According to PBE+D4, cubic AlSb (space group Pa-3) (remark: doubtful: the gap is so narrow that the bands may be crossed or inverted) has a computed band gap of 0.02 eV. As measured, AlSb (F-43m) has a band gap of 1.68 eV (27 K).

At the LDA (VWN) level, WC (space group P63mc) shows a computed band gap of 0.00 eV. Experimentally, WC (P-6m2) has a band gap of 0 eV (a metal, no gap).

According to HSE06@PBE, perovskite KMgF3 (space group Pm-3m) (+3% biaxial strain in the (001) plane) has a computed band gap of 9.18 eV.

According to PBE0@PBE, cubic K2SeBr6 (space group Fm-3m) (-1% biaxial strain in the (001) plane) has a computed band gap of 3.04 eV.

According to DFT (PBEsol), a freestanding sheet of Cu2MoS4 has a computed band gap of 1.24 eV.

According to PBE+D3, ZnCu (space group P4mm) (on the lattice of MgCu) has a computed band gap of 0.00 eV. In the lab, unstrained ZnCu (Pm-3m) shows a band gap of 0 eV (metallic, no gap).

At the DFT (PBEsol) level, monoclinic TaNb3As2Bi2 (space group Cm) (-3% biaxial strain in the (010) plane) shows a computed band gap of 0.00 eV.

According to DFT (LDA), NaLiAl2Se4 (space group P4/mmm) (on the lattice of NaLiSc2Se4) has a computed band gap of 0.00 eV.